Q: What does r2SCAN give for Ti2PBi (space group P63/mmc)?
A: The unit cell dimension a is 3.677 Å and the unit-cell edge length c is 12.85 Å.

Task: estimate the PBEsol result for a tetragonal Ti3IrCo2(101) slab (space group P4/mmm, #123) (8.4 Å thick).
Answer: DOS within ~0.2 eV of EF 0.958 states/eV per atom, spin polarisation in the vicinity of the Fermi level 19.92 % and highest spin moment of any atom 1.008 Bohr magnetons

Q: What does PBEsol give for orthorhombic ordered GaP0.2As0.8 (space group Imm2, #44)?
A: The average electron effective mass is 0.04 mₑ.

Q: What does r2SCAN give for a platinum-on-rhodium substitution (next to 3 Ge and 8 Zn) in hexagonal Rh2Zn4GeSi (space group P-6m2, #187) (site fraction 1/8)?
A: The unit cell dimension a is 4.099 Å, the unit-cell edge length c is 8.177 Å, the mean dopant–neighbour distance over the 11 closest atoms is 2.683 Å and the relative change in volume per atom is 0.500 %.

Q: What does vdW-DF3-opt1 give for a zirconium-on-tantalum substitution (12-fold site) in tetragonal Ta3B2 (space group P4/mbm, #127) (site fraction 1/24) (remark: doubtful: it includes the strain energy of another functional's geometry)?
A: The energy of substitution is 0.91 eV.

Q: What does rev-vdW-DF2 give for an arsenic-on-tellurium substitution (next to 4 Ge and 2 Sn) in monoclinic Sn3Ge3Se4Te2 (space group Cm, #8) (25% As-doped)?
A: The computed energy of the lowest unoccupied state relative to the highest occupied state is 0.000 eV.

Task: estimate the r2SCAN result for tetragonal BaTa4O6 (space group P4/mmm, #123).
Answer: DOS within ~0.4 eV of EF 0.183 states/eV per atom

Q: What does r2SCAN give for a neutral iridium vacancy defect (4-fold site) in tetragonal CaIr2Sn2 (space group P4/nmm, #129) (vs. pure elements, 30 atoms/cell)?
A: The defect formation enthalpy ΔHf is 0.64 eV.

Task: estimate the PBEsol result for an orthorhombic Ir5Al6(001) slab (space group Immm, #71) (19.0 Å thick).
Answer: DOS within ~0.2 eV of EF 0.297 states/eV per atom

Experiment gives La2S3 (Pnma) a volume of 25.78 Å³/atom (diffraction).
Task: estimate the PET-MAD-S 1.6 (machine-learned potential) result for La2S3 (space group R-3c).
Answer: cell volume per atom 29.9 A^3/atom

Q: What does r²SCAN+rVV10 give for CaF2-type nickel disilicide?
A: The DOS within ~0.4 eV of EF is 0.278 states/eV per atom.

Q: What does MACE-MPA-0 (machine-learned potential) give for NaErCl4 (space group P2/c)?
A: The cell volume per atom is 28.4 A^3/atom.

Q: What does r2SCAN give for the (001) surface of monoclinic zinc tungstate (ZnWO4) (space group P21/c, #14) (10.3 Å thick)?
A: The specific surface energy is 0.73 J m⁻².

Q: What does r2SCAN give for Sn substituting for Zn in Mg6IrZn (space group I4/mmm) (1 in 9)?
A: The DOS within ~0.4 eV of EF is 0.298 states/eV per atom.

Task: estimate the r2SCAN result for a chromium-on-molybdenum substitution (8-fold site) in trigonal Ta4W2Mo3 (space group P-3m1, #164) (site fraction 1/12).
Answer: DOS within ~0.4 eV of EF 0.625 states/eV per atom

Task: estimate the HSE06 result for a trigonal Rb2NaMnH6(11-20) slab (space group P-3m1, #164) (8.9 Å thick).
Answer: vertical distance between the film's topmost and bottommost nuclei 8.131 Å and shortest interatomic distance 1.664 Å